GFN1-xTB (tight binding) gives Ti4CN3 in Cmmm (+3.6% uniaxial strain along [001]) an average volume per atom of 9.5 Å³/atom.
When unstrained MgCl2 (P-3m1) is measured, the volume is 22.68 Å³/atom (diffraction). MACE-MPA-0 (machine-learned potential) gives magnesium dichloride (MgCl₂) in #136 (under biaxial strain of +2% in the (001) plane) an average volume per atom of 23.1 Å³/atom.
DFT-PBEsol predicts that VTiO₃ in #221 (pressure: 4 GPa) has an average volume per atom of 10.7 Å³/atom.
As measured, Pb2SiSe4 (P21/c) has a volume of 27.97 Å³/atom (diffraction). DFT-PBE predicts that Pb₂SiSe₄ in #14 has an average volume per atom of 31.1 Å³/atom.
LAK predicts that Sr₂ScNbO₆ in #87 (uniaxial strain ε = -1.5% along [100]) has an average volume per atom of 13.3 Å³/atom.
Measurements on NbN (P-6m2) find a volume of 10.44 Å³/atom (diffraction). SevenNet-0 (machine-learned potential) predicts that WC-type niobium mononitride has an average volume per atom of 11.1 Å³/atom.
MACE-MPA-0 (machine-learned potential) predicts that Ni₃Cu₃Sn₂ in #38 (under biaxial strain of +2.4% in the (001) plane) has an average volume per atom of 14.0 Å³/atom.
EAM (force field) gives TaMo3 in R-3m an average volume per atom of 16.1 Å³/atom.
PBE+D3(BJ) gives TaPtS4 in P2/m an average volume per atom of 19.1 Å³/atom.
As measured, unstrained Re (P63/mmc) has a volume of 14.71 Å³/atom (diffraction). DFT-PBE gives hexagonal close-packed rhenium (under biaxial strain of +3% in the (11-20) plane) an average volume per atom of 15.5 Å³/atom.
When Al2Cu (I4/mcm) is measured, the volume is 14.96 Å³/atom (diffraction). EAM (force field) predicts that theta-Al₂Cu has an average volume per atom of 15.8 Å³/atom.
In experiments on AgAsSe2 (R-3m) at ambient pressure, the volume is 22.54 Å³/atom (diffraction). r2SCAN+D3(BJ) predicts that AgAsSe₂ in #166 (pressure: 0.5 GPa) has an average volume per atom of 20.8 Å³/atom.